Within HSE, substitutional carbon on the oxygen site (C_O) (site 2 of 4) in Ga4CaO7 in C2/c, no. 15 (3.57% C) is found to have a cell parameter a of 13.10 Å, a b of 9.244 Å, a c of 5.629 Å, a mean distance between the dopant and its 2 nearest neighbours of 1.918 Å and an atomic volume change ΔΩ/Ω0 of 1.104 %.
Ga2InAsSb2 in Pm, no. 6 was studied in r²SCAN, where its cell parameter a equals 7.499 Å, its b equals 4.333 Å and its c equals 10.62 Å.
Within r2SCAN+rVV10, the (010) surface of La6NO5 in C2/m (5.4 Å film) is found to have a workfunction of 2.75 eV.
Within GGA-PBEsol, the SnV7(100) surface in I4/mmm, no. 139 (6.4 Å film) is found to have a computed E_gap of 0.00 eV.
Within HISS, KMnSbI6 in P312 is found to have a net spin moment of 0.56 Bohr magnetons per atom.
A neutral carbon-site vacancy (V_C) (site 1 of 3) in a sheet of copper(II) tetracyanoborate (19-atom cell) was studied in r²SCAN, where its total spin magnetic moment of the cell equals 3 Bohr magnetons and its largest local spin magnetic moment μ_spin equals 1.185 Bohr magnetons.
Zr5Ru6Al in Immm was studied in HSE, where its density of states within about 0.4 eV of the Fermi energy equals 0.199 states/eV per atom.
Within HSE, a (010) film of Al2BAs3 (about 11 Å thick (on the ordered crystal's own axes), with P for the outermost As) is found to have an EA of 3.81 eV.
the RuTaO4(110) surface in I41md, no. 109 (9.6 Å film) was studied in r2SCAN+rVV10, where its EA equals 6.25 eV.
NaSc7C6 in P1 (close pair) was studied in DFT-LDA (remark: doubtful: it includes the strain energy of another functional's geometry), where its pair interaction energy E_int (negative values indicate attraction) equals 0.343 eV.
Within r²SCAN, Fe2YAsP in Fmm2, no. 42 is found to have a density of states within about 0.4 eV of the Fermi energy of 0.450 states/eV per atom.
Within HSE12s, a neutral selenium-site vacancy (V_Se) (next to 6 Zr) in TiZrCSe in P-6m2, no. 187 (32-atom cell) is found to have a density of states within about 0.4 eV of the Fermi energy of 0.275 states/eV per atom.
A thin (001)-oriented layer of Ru6Mo (about 12 Å thick ({210} on the underlying cubic axes), with Ni for the outermost Ru) was studied in GGA-PBEsol, where its workfunction equals 4.62 eV.
Within vdW-DF2, AlAg8 in I4/mmm, no. 139 is found to have an atomic volume of 19.6 A^3/atom.
Substitutional germanium on the bismuth site (Ge_Bi) in a sheet of BiZnCu (1 in 8) was studied in HSE, where its density of states within about 0.4 eV of the Fermi energy equals 0.224 states/eV per atom.
chromium tetraboride in Immm, no. 71 was studied in r²SCAN, where its atomic volume equals 7.4 A^3/atom. Experiment gives it a volume of 7.45 Å³/atom (diffraction).